Calculated properties

CoGeMg (P4/nmm)
functional: DFT-PBEsol
lowest optical phonon at the zone centre (negative if imaginary): 141.9 cm⁻¹

AsNbZr (I4/mmm)
functional: PET-OMat-S (machine-learned potential)
remark: without LO-TO splitting
highest zone-center phonon: 271 cm⁻¹

AsNaSe2 (R-3m)
functional: vdW-DF-cx
formation energy: -0.58 eV per atom

half-Heusler TaFeSb (F-43m), +2.4% biaxial strain in the (111) plane
functional: PET-OMat-S (machine-learned potential)
mean lattice thermal conductivity at 300 K: 19.18 W/(m K)
lattice thermal conductivity across the c axis at 300 K: 18.88 W/(m K)
lattice thermal conductivity along the c axis at 300 K: 19.78 W/(m K)
mean lattice thermal conductivity at 300 K with a single isotope of each element: 19.31 W/(m K)
expt.: unstrained TaFeSb (F-43m): thermal conductivity = 8.8 W/(m K) (polycrystal, 295 K, laser flash)

Ca4Se3Sr2Te3 (C2/m)
functional: MACE-MPA-0 (machine-learned potential)
formation energy: -1.85 eV per atom

CdIn4P4Se (R3m), [1-100], [11-20] shear strain component = +1.2%
functional: SevenNet-0 (machine-learned potential)
remark: without LO-TO splitting
highest zone-center phonon: 318 cm⁻¹

NbO5V (Ama2), +3.6% (001) biaxial strain
functional: DFT-HSE06
calculated smallest direct gap: 3.376 eV

LiMgPdSn-type CoCrFeGa
functional: MGGAC
remark: doubtful: the cells may be in different spin or electronic states, so their differences needn't come from the stated change
density of states within about 0.2 eV of the Fermi level: 1.103 states/eV per atom
mean Fermi velocity: 2.125 10⁵ m/s
spin polarisation near the Fermi level: -25.32 %
largest spin moment on one atom: 2.323 μB

CrTi2 (Cmcm), -1% (001) biaxial strain
functional: optB86b-vdW
density of states within about 0.2 eV of the Fermi level: 1.344 states/eV per atom

Mg3CdO4 (P4/mmm)
functional: DFT-PBEsol
lowest optical phonon at the zone centre (negative if imaginary): 113.7 cm⁻¹

Ga4SnSb2Te (I-42m)
functional: DFT-r2SCAN
formation energy: -0.21 eV per atom

SnTiZr (P4/nmm)
functional: optB88-vdW
volume: 20.9 Å³ per atom

MgSrZn2 (Amm2)
functional: DFT-HSE06
lowest optical phonon at the zone centre (negative if imaginary): 71.30 cm⁻¹

θ-Al2Cu (I4/mcm)
functional: SCAN+rVV10
calculated band gap: 0.00 eV
expt.: band gap = 0 eV (Al2Cu type, a metal, no gap)

CaPb2SnTe4 (P4/mmm)
functional: MACE-MPA-0 (machine-learned potential)
shear modulus (Hill average): 21.18 GPa
Young's modulus (Hill average): 53.65 GPa
elastic constant C11: 64.77 GPa
elastic constant C12: 36.41 GPa
elastic constant C13: 12.45 GPa
elastic constant C33: 92.31 GPa

LiTaIrAl (F-43m)
functional: DFT (LDA)
remark: doubtful
mean electronic relative permittivity: 21.49
long-wavelength refractive index (mean over directions): 4.636

CoNi3Ta2 (R-3m)
functional: RPA@r2SCAN
formation energy: -0.20 eV per atom

Sr2GeO4 (strontium orthogermanate) (I4/mmm)
functional: TASK
calculated smallest direct gap: 4.734 eV

S4SbY (P2/m)
functional: rVV10
calculated band gap: 0.00 eV

NiSc2Zn (Amm2)
functional: DFT-r2SCAN
density of states within about 0.2 eV of the Fermi level: 0.798 states/eV per atom
mean Fermi velocity: 2.704 10⁵ m/s

AuHfZn2 (Fm-3m)
functional: DFT-PBEsol
formation energy: -0.23 eV per atom

Sr2CaGaN3 (P4/mmm)
functional: r2SCAN0
volume: 18.4 Å³ per atom

Al4Ca2Ga3Zn (P-4m2)
functional: DFT-r2SCAN
density: 3.894 g/cm³
mean distance to the nearest neighbour: 2.683 Å
lattice constant a: 4.247 Å
lattice constant c: 10.94 Å
mean distance from the Ca site to its 16 nearest neighbours: 3.357 Å

CsRbTe (P4/nmm)
functional: G0W0+BSE
refractive index at 589 nm with excitons: 2.200

famatinite Cu3S4Sb, under uniaxial strain of -2% in the [100] direction
functional: DFT-r2SCAN
density of states within about 0.2 eV of the Fermi level: 0.142 states/eV per atom
energy relative to the unstrained cell: 1.222 meV/atom
uniaxial stress, positive in tension: -1.018 GPa

ZrTeH2 (R-3m)
functional: rVV10
formation energy: -0.58 eV per atom

pyrochlore scandium disilicate, -1% (111) biaxial strain
functional: DFT-r2SCAN
remark: without LO-TO splitting
highest zone-center phonon: 904 cm⁻¹

CGe3Si4 (Amm2), at a pressure of 9 GPa
functional: AM05
density of states within about 0.2 eV of the Fermi level: 0.082 states/eV per atom

BaP4Pd2 (I4/mmm)
functional: RPA@r2SCAN
formation energy: -0.68 eV per atom

BaO3Pd (P6_3mc), under uniaxial strain of +1.2% in the [11-20] direction
functional: DFT-PBEsol
volume: 14.9 Å³ per atom

Mg3Zn4S5Se2 (R3m)
functional: DFT-PBEsol
lowest optical phonon at the zone centre (negative if imaginary): 27.47 cm⁻¹
mean electronic relative permittivity: 5.456
long-wavelength refractive index (mean over directions): 2.336

As3Ga5PSb (R3m), +2.25% [11-20] uniaxial strain, lateral dimensions fixed
functional: DFT-HSE06
calculated smallest direct gap: 0.251 eV